HSE06 hybrid DFT run on HZO [I4₁md], neutral O vacancy defect (site 5 of 5), 48 atoms per supercell (remark: doubtful: the result may have an error that comes from the set-up or the analysis) finished: average nearest-neighbor outward relaxation at the defect site = -0.065 Å
HSE06 hybrid DFT run on Ca₂Pd₆As₃ [P6̄2m], (101̄0) facet, slab thickness = 6.3 Å finished: computed VBM–CBM gap = 0.00 eV
HISS run on BaMgGa₃ [I4̄m2], (100) facet, slab thickness = 11.3 Å (remark: doubtful: it includes the strain energy of another functional's geometry) finished: E_surf = 0.82 J/m²
DFT (PBEsol) run on IrCo6Pt [P-6m2], neutral N interstitial, 24-atom cell (remark: doubtful) finished: M_tot per cell = 30.26 μ_B
GAM run on Zr₆AuAg [I4/mmm], (100) facet, slab thickness = 11.2 Å finished: work function = 3.66 eV
r2SCAN+D3(BJ) run on HfV₂SnS₈ [Pm], 2D sheet, 1-layer-thick film finished: total magnetic moment per atom = 0.17 μB per atom
HSE06 hybrid DFT run on InAlN₂ [Pna2₁] finished: volume = 12.7 Å^3/atom
DFT-LDA run on rock-salt tin(II) telluride finished: volume = 30.7 Å^3/atom; vs experiment: volume = 31.11 Å³/atom (diffraction)
optPBE-vdW run on TlI3 [Pnma], (001) surface, 4.8 Å film (remark: doubtful: it includes the strain energy of another functional's geometry) finished: E_surf = 0.17 J/m²
PBEsol+DMFT run on Hf2VSnS8 [P2/m], sheet, 1 layer finished: maximum PM-phase persistent d-shell moment = 1.091 μ_B, largest instantaneous d-shell magnetic moment = 1.846 μ_B, m*/m_band = 3.082
r2SCAN+rVV10 run on stannite copper cadmium tin selenide [I4̄2m], Ni on the Cu site, 1 out of 8 finished: M_tot per cell = 1.074 μ_B, maximum site-projected spin moment = 0.889 μ_B
SCAN+rVV10 run on MgMn₅O₈ [I4̄m2], Fe on the Mn site (site 1 of 2), 1 out of 10 (remark: not the ground state) finished: computed max. energy gap near E_F = 0.379 eV, computed energy of the lowest unoccupied state relative to the highest occupied state = 0.277 eV